{"compound": "MoO2", "space_group": "P-3m1", "method": "r2SCAN+D3(BJ)", "ρ_calc [g/cc]": 6.147, "nearest-neighbor distance averaged over all atoms [Å]": 2.036, "a-axis length [Å]": 2.903, "lattice parameter c [Å]": 4.736, "shortest interatomic distance involving Mo [Å]": 2.036, "lab value": "MoO2 (monoclinic, P21/c): density 6.44 g/cm³"}
{"compound": "Al₃NiAg", "space_group": "#156", "method": "SevenNet-0 (machine-learned potential)", "formation energy [eV per atom]": -0.3}
{"compound": "PdCoSi4", "space_group": "P4/mmm", "system": "+2.25% biaxial strain in the (001) plane", "method": "r²SCAN", "density of states N(E) averaged over approximately EF ± 0.2 eV [states/eV per atom]": 0.196, "strain energy [meV/atom]": 5.940, "average of the two in-plane principal stresses (tension taken as positive) [GPa]": 2.877}
{"compound": "Zn₄MgS₄Se", "space_group": "#160", "system": "+1.5% [11̄00] uniaxial strain", "method": "GGA-PBEsol", "electron effective mass [m_e]": 0.16}
{"compound": "orthorhombic PtSi", "space_group": "#62", "method": "LDA", "density of states N(E) averaged over approximately EF ± 0.2 eV [states/eV per atom]": 0.236}
{"compound": "MnPtGa", "space_group": "P63/mmc", "system": "-2.4% biaxial strain in the (0001) plane", "method": "LDA", "magnetic moment per atom [μB per atom]": 1.0, "lab value": "unstrained MnPtGa (Ni2In type, P63/mmc): saturation moment per atom 0.8767 μB (powder, 4 K, VSM magnetometry)"}
{"compound": "GeO₂", "space_group": "#154", "system": "external pressure of 9 GPa", "method": "PBE0@PBE", "calculated direct band gap [eV]": 6.072, "lab value": "GeO2 (hexagonal, quartz type, P3121) at ambient pressure: band gap 6.6 eV"}
{"compound": "GeSi3C3Sn", "space_group": "P3m1", "method": "GFN1-xTB (tight binding)", "volume [Å^3/atom]": 14}
{"compound": "Ti₅Hf₂N₇", "space_group": "#71", "system": "(001)-plane biaxial strain: -3.6%, cell clamped out of plane", "method": "GFN1-xTB (tight binding)", "strain energy [meV/atom]": 41.68, "average of the two in-plane principal stresses (tension taken as positive) [GPa]": -23.20}
{"compound": "SnOS", "space_group": "#198", "system": "+3% [110] uniaxial strain", "method": "rev-vdW-DF2", "remark": "doubtful: it includes the strain energy of another functional's geometry", "strain energy [meV/atom]": 3.231}
{"compound": "LiNbO3-type MgTiO3", "space_group": "R3c", "method": "r2SCAN+rVV10", "elastic constant C13 [GPa]": 102.8, "elastic constant C33 [GPa]": 287.6, "elastic constant C44 [GPa]": 81.90, "polycrystalline Poisson's ratio ν (Hill average)": 0.282, "vL (polycrystal) [km/s]": 8.792, "speed of sound (shear waves, polycrystal) [km/s]": 4.843, "lab value": "MgTiO3 (ilmenite structure, R-3): longitudinal speed of sound 8.38 km/s (polycrystal), transverse speed of sound 4.49 km/s (polycrystal)"}
{"compound": "Zn₂MgSeTe₂", "space_group": "#44", "system": "(001)-plane biaxial strain: -2.4%, cell clamped out of plane", "method": "GGA-PBEsol", "strain energy [meV/atom]": 11.68, "average of the two in-plane principal stresses (tension taken as positive) [GPa]": -2.880}
{"compound": "ZnO", "method": "GGA-PBEsol", "remark": "doubtful", "average high-frequency dielectric constant": 5.575, "lab value": "electronic permittivity 3.7 (optical frequencies)"}
{"compound": "SnCdO₃", "space_group": "#155", "system": "+1% biaxial strain parallel to (112̄0)", "method": "PBE+D3", "strain energy [meV/atom]": 1.537, "average of the two in-plane principal stresses (tension taken as positive) [GPa]": 1.776}
{"compound": "AlCuCo₂", "space_group": "#47", "system": "cell parameters taken from Ta₂CuAl", "method": "WC", "remark": "doubtful", "avg. Fermi velocity vF [10⁵ m/s]": 2.476}
{"compound": "Ni₂Pd", "space_group": "#71", "system": "+0.75% [001] uniaxial strain", "method": "GGA-PBE", "remark": "doubtful", "tension-positive uniaxial stress [GPa]": 0.949}
{"compound": "CoCdF₄", "space_group": "#123", "method": "GGA-PBE", "magnetic moment per atom [μB per atom]": 0.0}
{"compound": "PbBaZr2O6", "space_group": "P4/mmm", "system": "+2% uniaxial strain along [100], other dimensions held", "method": "HSE06", "calculated direct band gap [eV]": 4.686}
{"compound": "Ge₃S₅Se", "space_group": "#156", "method": "PBE+D3(BJ)", "formation energy [eV per atom]": -0.3}
{"compound": "ZnMgSi₂O₆", "space_group": "#146", "system": "+0.5% biaxial strain parallel to (101̄0)", "method": "GGA-PBEsol", "volume [Å^3/atom]": 9}
{"compound": "Cr₃KO₈", "space_group": "#12", "system": "-1% [001] uniaxial strain", "method": "GGA-PBE", "remark": "doubtful", "harmonic mean of the directional hole effective masses [m_e]": 2.488}
{"compound": "NbC", "space_group": "#194", "method": "GGA-PBEsol", "lowest zone-centre optic mode frequency (negative when imaginary) [cm⁻¹]": 70.74}
{"compound": "Ga₃B₃N₅P", "space_group": "#187", "method": "HSE06@PBE", "calculated E_gap [eV]": 0.5}
{"compound": "GaAlB2N4", "space_group": "Cm", "system": "+2.4% biaxial strain in the (001) plane", "method": "HSE06@PBE", "calculated E_gap [eV]": 5.3}